First-principles data

Formula	Space group	System	Theory	Remark	Result	lab value
MoTaGe2Si2	C2/m	-	MACE-MPA-0 (machine-learned potential)	-	lowest optical phonon at the zone centre (negative if imaginary) 129.3 cm⁻¹	-
CdZnRuTi3	I4/mmm	-	r²SCAN-L	-	density of states within about 0.4 eV of the Fermi level 0.769 states/eV per atom	-
Mg4CuIr	P4/mmm	-	PET-OMAD-S (machine-learned potential)	-	energy of formation 0.0 eV per atom	-
vacancy-ordered double perovskite Cs2PtCl6	Fm-3m	at 4 GPa	PET-OMat-S (machine-learned potential)	-	mean lattice thermal conductivity at 300 K 1.461 W/(m K); mean lattice thermal conductivity at 300 K with a single isotope of each element 1.488 W/(m K)	-
pyrite-type GeN2	-	-	r2SCAN	-	shear modulus (Hill average) 249.1 GPa; Young's modulus (Hill average) 573.1 GPa; elastic constant C11 555.0 GPa; elastic constant C12 132.4 GPa; elastic constant C44 278.0 GPa	-
RhMoTa6	Cmmm	-	SevenNet-l3i5 (machine-learned potential)	-	lowest optical phonon at the zone centre (negative if imaginary) 62.22 cm⁻¹	-
MgGa2O3Se	P1	-	PBEsol	-	mean electron mass 0.24 electron masses	-
Pb2MgSn3Se6	C2/m	-	PBEsol	-	elastic Debye temperature 226.4 K	-
InGeSbI6	P312	-	r2SCAN	without LO-TO splitting	top optical phonon 149 cm⁻¹	-
GaAgFr2F6	Fm-3m	+0.75% biaxial strain parallel to (111)	r2SCAN	without LO-TO splitting	top optical phonon 497 cm⁻¹	-
ordered In0.5Al0.5As0.5Sb0.5	Pmm2	-	PBEsol on HSE06 bands + spin-orbit coupling	-	electron mobility at 300 K (mean over directions) 3717 cm²/(V s); hole mobility at 300 K (mean over directions) 661.1 cm²/(V s)	-
marcasite FeTe2	-	P = 3 GPa	r2SCAN	without LO-TO splitting	top optical phonon 282 cm⁻¹	-
otavite (CdCO3)	R-3c	P = 6 GPa	PBEsol	-	volume 11 Å³ per atom	CdCO3 (R-3c) at ambient pressure: volume 11.39 Å³/atom (diffraction)
AuS2Cl	C2221	-	r²SCAN+D4	-	lowest optical phonon at the zone centre (negative if imaginary) 46.90 cm⁻¹	-
Ru2Ge3	P-4c2	+1.5% biaxial strain parallel to (001)	PET-OMat-S (machine-learned potential)	-	energy relative to the unstrained cell 7.211 meV/atom; mean in-plane stress, positive in tension 4.827 GPa	-
CuSiSbS	R3m	-	TASK	-	mean electron mass 0.25 electron masses	-
Ni5Cu	P4/mmm	on the lattice of Ni5Ag	PBEsol	-	lowest optical phonon at the zone centre (negative if imaginary) 97.72 cm⁻¹	-
Nb4Ta2C3	P-3m1	-	LDA	-	calculated band gap 0.0 eV	-
GaBaH5	F-43m	-	MS2	doubtful: it includes the strain energy of another functional's geometry	energy of formation -0.3 eV per atom	-
Cu2NiMn	I4/mmm	-	r2SCAN	-	energy of formation -0.1 eV per atom	-
CuNiYMg	F-43m	using the MgScNiCu cell parameters	HLE17	-	density of states within about 0.2 eV of the Fermi level 0.596 states/eV per atom; mean Fermi velocity 5.058 10⁵ m/s; largest spin moment on one atom 0.002 μB	-
SnRu2MnSc2	P-3m1	-	LDA	-	net moment 0.5 μB per atom	-
NiAs-type TiAs	P63/mmc	sheared by +4.5% between the [11-20] and [1-100] axes	HSE12s	-	density of states within about 0.2 eV of the Fermi level 0.570 states/eV per atom; mean Fermi velocity 3.159 10⁵ m/s	-
ordered Ba0.25Ca0.75O	Cmmm	-	r2SCAN	-	static permittivity 33	-